PbSiC2 (space group R3m) by GW (G0W0 from PBE) → calculated minimum direct band gap 1.488 eV
MgZnSc4O8 (space group F-43m), on the lattice of MgZnIn4O8 by DFT-PBEsol → calculated minimum direct band gap 3.317 eV
monoclinic ordered Mg0.25Cd0.5Zn0.25Te (space group Cm, No. 8), under biaxial strain of +2% in the (001) plane, other dimensions fixed by PBEsol+D3(BJ) → calculated minimum direct band gap 0.738 eV
wurtzite GaAs (space group P63mc) by DFT-PBE → calculated minimum direct band gap 0.157 eV [lab value: GaAs (zincblende, F-43m): band gap 1.43 eV]
CaF2 (space group Fm-3m) by HSE06@PBE → calculated minimum direct band gap 9.499 eV [lab value: smallest direct gap 12.1 eV (far-UV reflectance)]
MgZn3O4 (space group I-42m), +3% biaxial strain in the (001) plane by HSE06@PBE → calculated minimum direct band gap 2.978 eV [lab value: Mg0.25Zn0.75O (alloy, wurtzite, P63mc): band gap 3.8 eV (film, 300 K, optical absorption)]
La4LuSc3O12 (space group P-1), +2% uniaxial strain along [001] by DFT-HSE06 → calculated minimum direct band gap 5.883 eV
orthorhombic ordered K0.6Na0.4Cl (space group Immm, No. 71), -0.5% [010] uniaxial strain by DFT-PBE → calculated minimum direct band gap 4.976 eV
HfSTe, sheet, +1% biaxial strain in its plane by DFT-r2SCAN → calculated minimum direct band gap 0.946 eV
rhombohedral ordered Cs0.5Li0.5NbO3 (space group R3m, No. 160) by PBE0@PBE → calculated minimum direct band gap 5.588 eV
Li5PS4Cl2 (space group Amm2), -1.5% uniaxial strain along [010] by DFT (LDA) → calculated minimum direct band gap 2.562 eV
orthorhombic Ta2NbAsO10 (space group Amm2, No. 38), under biaxial strain of +3% in the (001) plane, other dimensions fixed by DFT-PBE → calculated minimum direct band gap 2.533 eV
trigonal ZrSiC2 (space group P3m1, No. 156), +3% [1-100] uniaxial strain by DFT (LDA) → calculated minimum direct band gap 0.763 eV
monoclinic ordered Hf0.75Zr0.25S1.25Se0.75 (space group Cm, No. 8), biaxially strained by +1% in the (100) plane by r2SCAN+D3(BJ) → calculated minimum direct band gap 1.091 eV
luzonite-type In0.25Ga0.75P by SCAN → calculated minimum direct band gap 1.570 eV
beta-tetraphosphorus pentasulfide, +0.75% [001] uniaxial strain by rev-vdW-DF2 → calculated minimum direct band gap 2.096 eV
CdHgZnS3 (space group P3m1) by PBE0@PBE → calculated minimum direct band gap 2.079 eV
monoclinic ordered Hf0.5Zr0.5O2 (space group P2_1/m, No. 11), biaxially strained by -1% in the (010) plane by DFT-PBE → calculated minimum direct band gap 4.294 eV
hexagonal tin dioxide (space group P6_222, No. 180) by HSE06@PBE → calculated minimum direct band gap 3.753 eV [lab value: SnO2 (P42/mnm): band gap 3.59 eV]
SnSi3 (space group P-3m1), -1% biaxial strain in the (10-10) plane by PBE0 → calculated minimum direct band gap 1.109 eV
monoclinic Sn3Si2GeO12 (space group P2, No. 3), at a pressure of 5 GPa by HSE06@PBE → calculated minimum direct band gap 3.721 eV
orthorhombic ordered CdSe0.5S0.5 (space group Pmn2_1, No. 31), under biaxial strain of +1.5% in the (001) plane, other dimensions fixed by DFT-r2SCAN → calculated minimum direct band gap 1.121 eV
tetragonal Sc2GaN3 (space group I4/mmm, No. 139), cell parameters taken from Sc2InN3 by DFT-PBE → calculated minimum direct band gap 0.652 eV
orthorhombic NaLaSn2O6 (space group Imm2, No. 44) by DFT-PBEsol → calculated minimum direct band gap 2.224 eV